{"compound": "tetragonal ScTiP2", "space_group": "I41/amd", "method": "DFT-PBEsol", "volume [Å³/atom]": 16.4}
{"compound": "orthorhombic YGaAl2N4", "space_group": "Pmm2", "method": "hybrid DFT (HSE06)", "volume [Å³/atom]": 12.3}
{"compound": "hexagonal Ta2HfB6", "space_group": "P6/mmm", "method": "SevenNet-0 (machine-learned potential)", "volume [Å³/atom]": 9.5}
{"compound": "monoclinic InAl2AsSb2", "space_group": "Cm", "method": "MS0", "volume [Å³/atom]": 29.1}
{"compound": "rhombohedral ZnCd4S2Te3", "space_group": "R3m", "method": "DFT (r2SCAN)", "volume [Å³/atom]": 29.8}
{"compound": "ScCd3AlO6", "space_group": "R3m", "system": "at 16 GPa", "method": "DFT (r2SCAN)", "volume [Å³/atom]": 12.1}
{"compound": "rhombohedral InGa2Te2", "space_group": "R3m", "method": "DFT (r2SCAN)", "volume [Å³/atom]": 26.8}
{"compound": "Li2ClI", "space_group": "I-42d", "system": "+3% biaxial strain in the (001) plane", "method": "PET-OMat-S+D3(BJ) (machine-learned potential)", "volume [Å³/atom]": 25.0}
{"compound": "Fr2KH3", "space_group": "I4/mmm", "method": "DFT (r2SCAN)", "volume [Å³/atom]": 30.7}
{"compound": "orthorhombic SnSi2", "space_group": "Imma", "system": "under biaxial strain of -2.25% in the (001) plane", "method": "GFN1-xTB (tight binding)", "volume [Å³/atom]": 24.2}
{"compound": "orthorhombic LaPd4Zn", "space_group": "Cmmm", "method": "MACE-MPA-0 (machine-learned potential)", "volume [Å³/atom]": 18.6}
{"compound": "rhombohedral KTlBa2Br6", "space_group": "R3", "method": "B3PW91", "volume [Å³/atom]": 44.3}
{"compound": "orthorhombic ordered Ga0.125Al0.875N", "space_group": "Cmmm", "system": "under biaxial strain of -2% in the (001) plane", "method": "DFT-PBEsol", "volume [Å³/atom]": 8.1}
{"compound": "SrSnO3", "space_group": "Imma", "method": "LC-ωPBE", "volume [Å³/atom]": 13.1, "observed": "SrSnO3 (Pnma): volume 13.13 Å³/atom (diffraction)"}
{"compound": "rhombohedral Mg2Zn3SSe4", "space_group": "R3m", "method": "DFT (r2SCAN)", "volume [Å³/atom]": 23.4}
{"compound": "rhombohedral Rb2PbGeBr6", "space_group": "R-3", "system": "pressure: 3 GPa", "method": "DFT-PBEsol", "volume [Å³/atom]": 31.4}